{"formula": "ordered In0.25Al0.75P0.5Sb0.5", "sg": "Cm", "xc": "r²SCAN+SOC", "harmonic mean of the directional hole effective masses [m_0]": 0.221}
{"formula": "Mg2Cu3S4Te", "sg": "R3m", "case": "-3% uniaxial strain along [0001]", "xc": "DFT (PBEsol)", "remark": "without LO-TO splitting", "highest-frequency Γ mode without LO–TO splitting [1/cm]": 414}
{"formula": "AgSnBr3", "sg": "P1", "xc": "RS-DDH+SOC", "computed E_gap [eV]": 3.5}
{"formula": "pyrite-type SnO2", "sg": "Pa-3", "xc": "rigid-ion Morse (force field)", "V/N [Å³/atom]": 11, "lab value": "SnO2 (P42/mnm): volume = 11.92 Å³/atom (diffraction)"}
{"formula": "In4GaAsSb4", "sg": "R3m", "xc": "DFT-LDA", "V/N [Å³/atom]": 31}
{"formula": "epsilon-InSe", "case": "uniaxially strained by +2.4% along [0001]", "xc": "HSE06+D3", "remark": "without LO-TO splitting", "highest-frequency Γ mode without LO–TO splitting [1/cm]": 230, "lab value": "unstrained InSe (P-6m2): highest zone-centre phonon = 226 cm⁻¹ (Raman scattering)"}
{"formula": "B2PAs", "sg": "I-42d", "case": "+1.6% biaxial strain parallel to (100)", "xc": "GFN1-xTB (tight binding)", "strain energy [meV per atom]": 6.350, "mean in-plane normal stress in the tension-positive convention [GPa]": 4.966}
{"formula": "CeOsSi3", "sg": "I4mm", "xc": "optPBE-vdW", "V/N [Å³/atom]": 18}
{"formula": "HgPt3Al8", "sg": "Pm-3m", "xc": "DFT (r2SCAN)", "lowest optical-branch frequency at the BZ center (negative for an imaginary mode) [1/cm]": 92.18}
{"formula": "FrRb3I4", "sg": "Cmmm", "case": "same cell size and shape as FrK3I4", "xc": "DFT (r2SCAN)", "lowest optical-branch frequency at the BZ center (negative for an imaginary mode) [1/cm]": 16.90, "direction-averaged optical dielectric constant": 2.795, "orientationally averaged refractive index in the long-wavelength limit": 1.672}
{"formula": "PbB2ZrS5O", "sg": "P1", "xc": "DFT (r2SCAN)", "enthalpy of formation [eV atom⁻¹]": -1.2}
{"formula": "Ge3SiC4", "sg": "Pm", "xc": "DFT (PBEsol)", "enthalpy of formation [eV atom⁻¹]": 0.8}